DFT (r2SCAN) gives tetragonal Ga8Cu4La in No. 139 a width of hyperbolic range of 0.00 eV and a mean interband ε2 from 800 to 2500 nm of 64. r2SCAN+rVV10 gives orthorhombic CuGdSrTe2Se in No. 63 a mean spins with what they induce (Gd) of 7 μB. r2SCAN+rVV10 predicts that monoclinic Cd3PI2Br in No. 6 has an electrons per atom (filled shells, Br 4p) of 5.7 and a band centre from the valence band top (filled shells, Br 4p) of -2.95 eV. DFT (r2SCAN) gives orthorhombic Co2Hf7As2 in No. 44 a states at Fermi level with spin-orbit coupling of 0.67 per eV per atom. DFT (r2SCAN) predicts that Sc4Zr2Sn3C3 in C2/c has a field gradient Vzz (Zr) of 3.06 ×10²¹ V/m², a field gradient's asymmetry (Zr) of 0.24, a quadrupole coupling size (Zr) of 13.0 MHz and a highest NQR line (Zr) of 3.86 MHz. r2SCAN+U gives cubic FeMnSr2O6 in No. 225 an interband ε2 (3 eV) of 6.6 and an interband ε2 (5 eV) of 2.1. As measured, Al6AuDy2Si4 (R-3m) has a volume of 19.61 Å³/atom (293 K, diffraction). DFT (r2SCAN) gives rhombohedral Al6AuDy2Si4 in No. 166 a volume of 19.5 Å³/atom. DFT (r2SCAN) gives Ni5Al3Ge2 in Cmcm a mean Bader charge (Ni) of -1.13 e, a mean Bader charge (Al) of 1.86 e and a mean Bader charge (Ge) of 0.03 e. DFT (r2SCAN) gives hexagonal GaAuSc in No. 189 a unscreened plasma energy of free electrons of 3.24 eV, a least unscreened plasma energy over polarisations of 0.81 eV, a lowest plasmon of 12.85 eV, a sunlight absorbed by an opaque piece of 42 %, a daylight through a 10 nm film of 19 % and a width of hyperbolic range of 0.45 eV. r2SCAN+U gives rhombohedral VScO3 in No. 148 a mean electron effective mass of 2.40 m_e. DFT (r2SCAN) predicts that tetragonal TaTiN2 in No. 123 has a states at Fermi level with spin-orbit coupling of 0.42 per eV per atom and a cohesive energy with spin-orbit coupling of 6.93 eV/atom. DFT (r2SCAN) gives Bi3ScO6 in R-3 a mean Bader charge (Bi) of 1.90 e, a mean Bader charge (Sc) of 2.10 e and a mean Bader charge (O) of -1.30 e. r2SCAN+U gives monoclinic WNiZn2O6 in No. 14 a formation energy of -1.76 eV/atom. r2SCAN+rVV10 predicts that BaCaHgCl6 in P-31c has an energy above hull of 65 meV/atom, a cohesive energy of 3.61 eV/atom, a density of 3.58 g/cm³ and a formation energy with spin-orbit coupling of -2.158 eV/atom. DFT (r2SCAN) gives tetragonal Sn4ZnRu in No. 140 (remark: metallic, and in good metals electrons carry most of the heat) a bulk over shear modulus of 1.78, a longitudinal sound speed of 4.34 km/s, a transverse sound speed of 2.46 km/s, a mean sound speed of 2.74 km/s, a Debye temperature of 296 K and a minimum lattice thermal conductivity of 0.68 W/(m K). DFT (r2SCAN) gives hexagonal CrAs (chromium arsenide) in No. 194 a states at the Fermi level of 0.32 per eV per atom. DFT (r2SCAN) predicts that PtAg3 in P-6m2 has a unscreened plasma energy of free electrons of 7.53 eV, a least unscreened plasma energy over polarisations of 6.05 eV, a plasmonic quality −ε1/ε2 at 633 nm of 1.4, a sunlight absorbed by an opaque piece of 25 %, a daylight through a 10 nm film of 43 % and a width of hyperbolic range of 0.00 eV. DFT (r2SCAN) gives tetragonal Zn2CuNi9 in No. 123 an absorption of a small sphere in water (400 to 700 nm) of 19 μm²/μm³ and an absorption of a small sphere in water (700 to 1350 nm) of 3.7 μm²/μm³. DFT (r2SCAN) gives monoclinic Al4Ca3Si2 in No. 12 a permittivity at 633 nm (ε1) of 11 and a permittivity at 633 nm (ε2) of 17. DFT (r2SCAN) gives the 99Ru Mössbauer spectrum of orthorhombic PtRuFeTa in No. 47 an isomer shift against Ru metal (Ru) of -0.15 mm/s, a quadrupole coupling (Ru) of -0.35 mm/s, a field gradient Vzz (Ru) of -4.47 ×10²¹ V/m² and a field gradient's asymmetry (Ru) of 0.94. DFT (r2SCAN) predicts that orthorhombic ZrScCuSe4 in No. 74 has a mean Bader charge (Cu) of 0.50 e, a mean Bader charge (Sc) of 1.79 e, a mean Bader charge (Zr) of 2.04 e and a mean Bader charge (Se) of -1.08 e. DFT (r2SCAN) gives HfAg2Zn3 in P6/mmm a colour CIELAB (L*) of 79, a colour CIELAB (a*) of 3, a colour CIELAB (b*) of 8 and a colour CIELAB (C*) of 8. DFT (r2SCAN) predicts that monoclinic HgMoO4 (mercury(II) molybdate) in No. 15 has a bulk over shear modulus of 2.12, a longitudinal sound speed of 4.02 km/s, a transverse sound speed of 2.16 km/s, a mean sound speed of 2.41 km/s, a Debye temperature of 300 K and a minimum lattice thermal conductivity of 0.81 W/(m K). DFT (r2SCAN) gives cubic SnAlGa in No. 216 an interband ε2 (0.5 eV) of 726, an interband ε2 (0.75 eV) of 219, an interband ε2 (1 eV) of 79, an interband ε2 (1.25 eV) of 41, an interband ε2 (1.5 eV) of 35 and an interband ε2 (2 eV) of 11.